DFT results

Crystal & Symmetry & System & Method & Calculated band gap E_g [eV] & measured \\
\hline
AlW4Nb2Ta & P4/mmm & - & DFT (LDA) & 0.00 & - \\
ordered RbBr0.75Cl0.25 & Im-3m & - & WC & 4.17 & - \\
Pb2AsTaO6 & Fm-3m & - & DFT-PBEsol & 1.02 & - \\
GeSi5 & Imm2 & - & DFT (LDA) & 0.43 & - \\
SnZnCu2Se4 & Pmm2 & - & DFT-r2SCAN & 0.00 & SnZnCu2Se4 (I-4): band gap = 1.0 eV (direct) \\
ordered Ge1.5Si1.5N4 & Imm2 & - & mBJ & 3.56 & - \\
Si3Ge & P-4m2 & - & HSE06+SOC & 0.91 & - \\
Sn2HfBa3O9 & P4/mmm & +1% uniaxial deformation along [110], cell otherwise fixed & HSE06@PBE & 3.15 & - \\
Ti2SiGe & P21/m & +0.5% biaxial strain in the (001) plane & DFT-PBEsol & 0.00 & - \\
SnHfO4 & Cmmm & - & DFT-HSE06 & 3.85 & - \\
hexagonal LiO & P6_3/mmc & under biaxial strain of +1.5% in the (0001) plane, other dimensions fixed & DFT (LDA) & 2.15 & unstrained LiO (P63/mmc): optical gap = 3.0 eV (powder, 295 K, UV/Vis diffuse reflectance) \\
Sn2NiCu5 & Pm & +1.6% uniaxial deformation along [001], cell otherwise fixed & LAK & 0.00 & - \\
Sr2ScNbO6 & I4/m & - & r²SCANh & 4.34 & - \\
InGa5N6 & P3m1 & - & B3LYP & 2.40 & - \\
CuAgCo & Imm2 & P = 1.5 GPa & DFT (LDA) & 0.00 & - \\
ordered Si2.25Ge0.75N4 & P1 & -1% (100) biaxial strain & WC & 4.01 & - \\